Simulation summary

| crystal | symmetry | theory | result | experiment |
|---|---|---|---|---|
| GaZn2Mg6 | Immm | DFT (r2SCAN) | ε′(633 nm) -32; absorptive part ε2 of the complex permittivity for 633 nm light 21 | - |
| ErNa2SbS4 | P2/m | DFT (r2SCAN) | volume per atom 22 Å3/atom | - |
| PuCl3 | P6_3/m | DFT (r2SCAN) | calculated minimum vertical gap between the valence and conduction bands 0.81 eV; calculated SOC-corrected band gap 0.60 eV | - |
| AuAg6Pd2 | P4_2/mnm | DFT (r2SCAN) | worst-axis resistivity scaling figure of merit ρ0 × λ 11.6 ×10⁻¹⁶ Ω m² | - |
| C15H14N2O5W | P2_1 | r2SCAN+rVV10 | formation enthalpy -0.3 eV atom⁻¹ | - |
| Ga6MgCa | Pmm2 | DFT (r2SCAN) | R(450 nm) 70 %; R(550 nm) 68 %; R(633 nm) 68 %; R(650 nm) 69 % | - |
| InBr3 | C2/m | r2SCAN+rVV10 | volume per atom 31 Å3/atom | volume 30.33 Å³/atom (diffraction) |
| Al2Mo3C | P4_132 | DFT (r2SCAN) | stiffness matrix element C11 317 GPa; stiffness matrix element C12 190 GPa; stiffness matrix element C44 115 GPa | - |
| PtIrBa2N | P4/mmm | r2SCAN+rVV10 | avg. Bader charge (Ba) 1.32 e; avg. Bader charge (Ir) -0.10 e; avg. Bader charge (Pt) -1.27 e; avg. Bader charge (N) -1.27 e | - |
| Ba2Fe3HP6O22 | P-1 | r2SCAN+U shifted to the HSE06 gap | refractive index extrapolated to infinite wavelength 1.72; high-frequency relative permittivity 2.95; n at 589 nm 1.75; double refraction at long wavelengths 0.043; birefringence at 589 nm 0.049; Abbe's number 30 | - |
| Mn3Ag2S6 | C2/m | DFT (r2SCAN) | bulk modulus 49 GPa | - |
| NiLaSi2 | Cmcm | DFT (r2SCAN) | interband contribution to ε2 at 0.5 eV 37; interband contribution to ε2 at 0.75 eV 20; interband contribution to ε2 at 1 eV 20; interband contribution to ε2 at 1.25 eV 20; interband contribution to ε2 at 1.5 eV 19; interband contribution to ε2 at 2 eV 16 | - |
| Zr4CuP | P4/mcc | DFT (r2SCAN) | CIE L* 81; redness (a*) -2; CIELAB b* 7; CIE 1976 a,b chroma 8 | - |
| Sn4ZnPt3Y2 | P-4m2 | DFT (r2SCAN) | ⟨ε2^inter⟩ (800–2500 nm) 25 | - |
| Y2Pd2Ga3 | C2/m | DFT (r2SCAN) | spectral width of the indefinite-permittivity range 0.00 eV; ⟨ε2^inter⟩ (800–2500 nm) 46 | - |
| AuY3C2 | P6_3/mmc | DFT (r2SCAN) | ε′(633 nm) 5.6; absorptive part ε2 of the complex permittivity for 633 nm light 33 | - |